We ran PBEsol on the (11-20) surface of BaZrPd2Sb2 [P-3m1] (4.6 Å film) and found that its calculated VBM–CBM gap is 0.2 eV.

When the (100) surface of CdFrP [P4/nmm] (6.7 Å thin film) is calculated with r2SCAN, the calculated VBM–CBM gap is 0.6 eV.

When Rb3Tl2AgO2S [P-4m2] is calculated with PBEsol, the calculated VBM–CBM gap is 0.8 eV.

We ran mTASK on a sheet of SiSSe [P21/c] (1 layer) and found that its calculated VBM–CBM gap is 4.5 eV.

We ran HISS on the (100) surface of NbNiSi2 [P4/nmm] (8.9 Å thin film) and found that its calculated VBM–CBM gap is 0.0 eV.

When the (110) surface of Ba3LaAg4 [P4/mmm] (8.3 Å film) is calculated with HISS, the calculated VBM–CBM gap is 0.0 eV.

We ran r2SCAN on the (101) surface of Ti3IrRh2 [P4/mmm] (8.4 Å film) and found that its calculated VBM–CBM gap is 0.0 eV.

When Ga2MnRu3 [P2/m] is calculated with r2SCAN, the calculated VBM–CBM gap is 0.0 eV.

When C2MoTi [R-3m] is calculated with N12-SX, the calculated VBM–CBM gap is 0.0 eV.

We ran DD-PBE0 on LiRbTe [P4/nmm] and found that its calculated VBM–CBM gap is 3.7 eV.

When the (100) surface of GeLaRu [P4/nmm] (17.2 Å thin film) is calculated with HISS, the calculated VBM–CBM gap is 0.0 eV.

We ran HSE06 on CeN2Sr [R-3m] and found that its calculated VBM–CBM gap is 2.1 eV.

When Ge4Ni6Ti [P-6m2] is calculated with LDA, the calculated VBM–CBM gap is 0.0 eV.

We ran HSE06 on the (100) surface of Mg2MnSe3 [Imm2] (6.3 Å film) (remark: not the ground state) and found that its calculated VBM–CBM gap is 2.9 eV.

When the (311) surface of Ag3Pt [Pm-3m] (7.3 Å thin film) is calculated with r2SCAN+D3(BJ)-ATM+SOC, the calculated VBM–CBM gap is 0.0 eV.

We ran HSE06 on a (110) film of La2AuCu (about 8 Å thick (on the ordered crystal's own axes), with Pt for the outermost Au) and found that its calculated VBM–CBM gap is 0.0 eV.

When Al2B2CaO7 [R-3c] is calculated with HSE06, the calculated VBM–CBM gap is 6.6 eV.

When C4HfNbTa2 [P-1] is calculated with HSE06, the calculated VBM–CBM gap is 0.0 eV.

When Ta3MoC4 [Pm-3m] is calculated with HSE06, the calculated VBM–CBM gap is 0.0 eV.

When a (010) slab of GeMn2Rh3 (approximately 13 Å thick, indexed in the ordered unit cell, with Cr on the outermost Mn sites) is calculated with PBEsol, the calculated VBM–CBM gap is 0.0 eV.

When Ti3Cu4Si2 [P-62m] is calculated with HISS, the calculated VBM–CBM gap is 0.0 eV.

When HfIrGe [Pnma] is calculated with HSEsol, the calculated VBM–CBM gap is 0.0 eV. Experimentally, it has a band gap of 0 eV (a metal, no gap).

When AlHO5Te [C2/c] is calculated with SCAN, the calculated VBM–CBM gap is 2.1 eV.

When the (110) surface of NbRhTaTi [F-43m] (4.5 Å thin film) is calculated with PBEsol, the calculated VBM–CBM gap is 0.0 eV.